GFN1-xTB (tight binding) gives ordered W$_{0.75}$Mo$_{0.25}$Se$_2$ [P$\bar{6}$m2, hexagonal] (at 4 GPa) a calculated E$_g$ of 0.79 eV.

HSE06@PBE gives ordered Cd$_{0.5}$Mg$_{0.5}$S [P$\bar{6}$m2, hexagonal] a calculated E$_g$ of 2.11 eV.

DFT (PBE) predicts that ordered Mg$_{0.25}$Zn$_{0.75}$O [Pmm2, orthorhombic] (-1.6% [100] uniaxial strain) has a calculated E$_g$ of 1.15 eV. In the lab, Mg0.25Zn0.75O (alloy, wurtzite, P63mc) shows a band gap of 3.8 eV (film, 300 K, optical absorption).

DFT (PBE) gives ordered Ga$_{0.5}$Al$_{0.5}$N [P3m1, trigonal] (+0.75% biaxial strain parallel to (11$\bar{2}$0)) a calculated E$_g$ of 2.56 eV.

DFT (PBEsol) predicts that Pb2HfSnO6 [I4/m] (-0.8% biaxial strain in the (100) plane) has a calculated E$_g$ of 2.28 eV.

DFT (PBE) predicts that Cu$_6$PbSn [Pmm2, orthorhombic] has a calculated E$_g$ of 0.00 eV.

optB86b-vdW gives Ir$_6$NbW [P$\bar{6}$m2, hexagonal] (-1% [0001] uniaxial strain) a calculated E$_g$ of 0.00 eV.

hybrid DFT (HSE06) gives hexagonal diamond Si [P63/mmc] a calculated E$_g$ of 1.00 eV. Experimentally, it has a band gap of 1.2 eV (4-layer polytype, optical transmission).